## MnMoO4 (C2/c, No. 15)
rVV10 results
remark: not the ground state
shear modulus (Hill average): 30.65 GPa
Young's modulus (Hill average): 78.60 GPa
largest spin moment on one atom: 4.089 μB
Poisson's ratio (Hill average): 0.282

## FePt3 (I4/mmm), +0.75% biaxial strain in the (001) plane
PET-OMat-S (machine-learned potential) results
energy relative to the unstrained cell: 1.057 meV/atom
mean in-plane stress, positive in tension: 1.526 GPa

## LiLaTi2O6 (R3, No. 146)
HSE06+BSE results
remark: doubtful
binding energy of the lowest direct exciton: 0.537 eV
energy of the lowest bright exciton: 4.016 eV
refractive index at 589 nm with excitons: 2.464

## Fe3Ni7 (C2/m, No. 12), +1.5% biaxial strain in the (001) plane
HSE06 results
density of states within about 0.2 eV of the Fermi level: 0.198 states/eV per atom
spin polarisation near the Fermi level: 8.32 %
largest spin moment on one atom: 3.499 μB

## IrPd2 (I4/mmm, No. 139), at 12 GPa
r2SCAN results
density of states within about 0.2 eV of the Fermi level: 1.612 states/eV per atom
mean Fermi velocity: 3.499 10⁵ m/s

## K3AlF6 (Fm-3m), started as Immm
HSE06 results
formation energy: -3.29 eV per atom
experiment: K3AlF6 (I41/a): formation enthalpy -795 kcal/mol, or -3.45 eV/atom (298 K)

## ReSTe (F-43m), +1% biaxial strain in the (111) plane
r2SCAN results
lattice constant a: 10.18 Å
density: 8.701 g/cm³
mean distance to the nearest neighbour: 2.497 Å
shortest distance from Re to its first shell of neighbours: 2.331 Å
longest distance from Re to its first shell of neighbours: 2.333 Å
strain normal to the (111) plane: -0.557 %
experiment: unstrained ReSTe (F-43m): a = 10.057 Å (diffraction)

## KHfTe2 (R3m)
TM results
density of states within about 0.2 eV of the Fermi level: 0.466 states/eV per atom
mean Fermi velocity: 4.823 10⁵ m/s

## PtNiGeSi (P4mm, No. 99)
PET-OMat-S (machine-learned potential) results
formation energy: -0.33 eV per atom

## Ca2HfNbSe6 (P4/mmm, No. 123)
vdW-DF results
remark: doubtful: it includes the strain energy of another functional's geometry
formation energy: -1.11 eV per atom

## ZrTiPd2Si2 (R3m, No. 160), +2.4% biaxial strain in the (11-20) plane, other dimensions held
HSE06 results
mean distance to the nearest neighbour: 2.563 Å
shortest distance from Si to its first shell of neighbours: 2.531 Å
longest distance from Si to its first shell of neighbours: 3.049 Å

## Ca2BiI (P4/mmm, No. 123)
TM results
formation energy: -1.19 eV per atom

## NiAu3In (I4mm, No. 107)
AM05 results
density of states within about 0.2 eV of the Fermi level: 0.578 states/eV per atom

## RaIrPtO6 (P-31c, No. 163)
GAM results
remark: doubtful
energy relative to the P312 order: 0.028 meV/atom

## ScPtAg2 (P4/mmm, No. 123)
r2SCAN results
elastic Debye temperature: 201.7 K

## wurtzite AlN, +1.12% shear strain between [11-20] and [1-100]
HLE17 results
hole mass (harmonic mean over directions): 0.751 m_e

## In3PtAu2 (P4/mmm, No. 123)
r2SCAN results
remark: without LO-TO splitting
highest zone-center phonon: 174 cm⁻¹

## PbZrO3 (R-3, No. 148), +1.5% uniaxial strain along [0001], other dimensions held
SevenNet-0 (machine-learned potential) results
energy relative to the unstrained cell: 0.169 meV/atom
uniaxial stress, positive in tension: 0.165 GPa

## Zn2InAs2 (I4/mmm, No. 139)
LDA results
calculated band gap: 0.00 eV

## RuAl5 (P4/mmm, No. 123)
LDA results
volume: 15.1 Å³ per atom

## InB6As7 (R3, No. 146)
HSE06 results
formation energy: 0.00 eV per atom

## InSbF6 (R-3, No. 148), on the lattice of InAsF6
HSE06 results
remark: doubtful: two programs disagree under PBEsol
calculated smallest direct gap: 4.508 eV

## OsF6 (P-31m, No. 162)
r2SCAN+D3(BJ) results
magnetic moment: 0.29 μB per atom

## YFeCd5 (P4/mmm, No. 123)
PBEsol results
remark: not the ground state
volume: 21.4 Å³ per atom